Computed values

Calculations on cubic Sn2CoTaO6 (Fm-3m) with DFT (PBE) yield a theoretical direct band gap of 0.881 eV.
With GFN1-xTB (tight binding), we obtain for orthorhombic TaW2MoS8 (Pmm2) (-2% strain applied along the [100] axis) a V/N of 16.7 Å³/atom.
As measured, Si (Fd-3m) has a volume of 20.02 Å³/atom (diffraction). With DFT (r2SCAN), we obtain for R8 Si (R-3) a V/N of 18.1 Å³/atom.
With PET-OMat-S (machine-learned potential), we obtain for HfTi2ZrN4 (P2/m) a minimum optical phonon frequency ω_min at the Γ point (imaginary modes negative) of 119.6 cm⁻¹.
With DFT (PBEsol), we obtain for 3C-silver (remark: doubtful) a DOS within ~0.2 eV of EF of 0.262 states/eV per atom.
With PET-MAD-S 1.6 (machine-learned potential), we obtain for Nb5P6 (P63/mcm) (-1.5% biaxial strain in the (0001) plane) a V/N of 16.5 Å³/atom.
In experiments on unstrained PbF2 (cubic, Fm-3m), the band gap is 5.0 eV. Calculations on orthorhombic PbF2 (lead fluoride) (P212121) (fixed SnF2 cell) with HSE06@PBE yield a theoretical direct band gap of 5.586 eV.
With PET-MAD-S 1.6 (machine-learned potential), we obtain for rhombohedral MgSnP2 (R3m) a formation energy from the elements of -0.34 eV/atom.
Experimentally, TiO2 (anatase, I41/amd) has a smallest direct gap of 3.5 eV. With GFN1-xTB (tight binding), we obtain for trigonal TiO2 (titanium dioxide) (P3221) a theoretical direct band gap of 3.199 eV.
Calculations on trigonal Ta2NbGe3 (P-3m1) with DFT (r2SCAN) yield a V/N of 17.9 Å³/atom.
With DFT (PBE), we obtain for SnGe4Si7 (Cm) (+2.25% uniaxial strain along [010], other dimensions held) (remark: doubtful: the gap is so narrow that the bands may be inverted) a hole effective mass (harmonic mean over directions) of 0.134 m_0.
As measured, unstrained HgS (F-43m) has a volume of 25.05 Å³/atom (diffraction). With PET-MAD-S 1.6 (machine-learned potential), we obtain for hexagonal HgS (mercury sulfide) (P63mc) (+1.5% equibiaxial strain in (0001)) a V/N of 26.6 Å³/atom.
With SevenNet-l3i5 (machine-learned potential), we obtain for cubic NaLaRu2O6 (Fm-3m) a V/N of 12.2 Å³/atom.
With PET-OMat-S (machine-learned potential), we obtain for hexagonal MnNiP (P-62m) a V/N of 11.3 Å³/atom.
Calculations on Os2B3C (Pmn21) with DFT (PBE) (remark: doubtful) yield a b-axis length of 8.336 angstrom.
With BLYP, we obtain for InCuH2O2 (P-4m2) (at 6 GPa) a theoretical band gap of 0.00 eV.
Calculations on rhombohedral HgGaSSe (R3m) with rev-vdW-DF2 yield a formation energy from the elements of -0.18 eV/atom.
When NbN (cubic, Fm-3m) is measured, the density is 8.36 g/cm³ (theoretical (X-ray) density). Calculations on zinc-blende niobium nitride with DFT (PBE) yield a theoretical density of 6.615 g/cm3, a ⟨dNN⟩ of 2.058 angstrom, an a of 4.753 angstrom and a shortest Nb nearest-neighbor distance of 2.058 angstrom.
Calculations on a sheet of PbBi2Te4 with HSE06@PBE yield an E_vac − E_VBM of 5.46 eV.
Calculations on a sheet of ZrS2 (+4.8% uniaxial strain in its plane, at right angles to a shortest lattice vector, other dimensions held) with HSE06@PBE yield a theoretical direct band gap of 2.586 eV.
Calculations on a sheet of GeSb2STe3 (uniaxial strain of +1.6% parallel to the shortest primitive vector) with hybrid DFT (HSE06) (remark: doubtful) yield an electron affinity of 4.27 eV.
With PET-OMat-S+D3(BJ) (machine-learned potential), we obtain for berndtite (tin disulfide) (P-3m1) a minimum optical phonon frequency ω_min at the Γ point (imaginary modes negative) of 199.6 cm⁻¹.
Calculations on CaMg2Bi2 (P-3m1) (+0.5% biaxial strain in the (0001) plane) with PBE+D3(BJ) yield an electron band mass of 0.05 m_0.
Calculations on trigonal MgCd2Se3 (P3m1) (P3m1 ordering, 33% unlike pairs) with DFT (PBE) yield a V/N of 28.8 Å³/atom.
Calculations on hexagonal Ta3Al3C5 (P63/mmc) (-1% strain applied along the [1-100] axis) with DFT (PBEsol) yield a mean transverse strain ε_trans of 0.295 %.
In the lab, HfSiO4 (I41/amd) shows a formation enthalpy of -3.542 eV/atom (powder, 298 K, drop solution calorimetry). Calculations on orthorhombic HfSiO4 (hafnium silicate) (Ima2) with DFT (PBE) yield a formation energy from the elements of -3.00 eV/atom.
Calculations on trigonal Co2Ni2SiGe (P3m1) with PET-OMat-S (machine-learned potential) yield a stiffness matrix element C44 of 45.38 GPa, a polycrystalline Poisson's ratio ν (Hill average) of 0.395, a longitudinal sound speed in the polycrystalline material of 5.583 km s⁻¹, a speed of sound (shear waves, polycrystal) of 2.322 km s⁻¹ and a Debye temperature ΘD from the average sound velocity of 349.4 K.
With DFT (PBEsol), we obtain for a sheet of Sc2Se2Te (+3.6% biaxial strain in its plane) (remark: without LO-TO splitting) a maximum zone-center phonon frequency (no LO-TO splitting) of 251 cm⁻¹.
Calculations on monoclinic VMo3S6Se2 (Pm) with r2SCAN+D3(BJ) yield a ⟨d⟩ from the V site to its 6 NNs of 2.384 angstrom.
Calculations on tetragonal PdNi6Al (P4/mmm) with revTPSS yield a magnetization M of 0.31 μB per atom.
Calculations on TlNdTe2 (R-3m) with DFT (PBEsol) yield a magnetization M of 0.77 μB per atom.
With SevenNet-0 (machine-learned potential), we obtain for WV3Si2Ge2 (Pm) (remark: doubtful: it relaxed to a cell whose proportions differ from the given one's by over 8%) a G_VRH of 41.41 GPa, a Young's modulus (Voigt–Reuss–Hill average) of 114.3 GPa, a polycrystalline Poisson's ratio ν (Hill average) of 0.380, a longitudinal sound speed in the polycrystalline material of 5.295 km s⁻¹, a speed of sound (shear waves, polycrystal) of 2.330 km s⁻¹ and a Debye temperature ΘD from the average sound velocity of 320.1 K.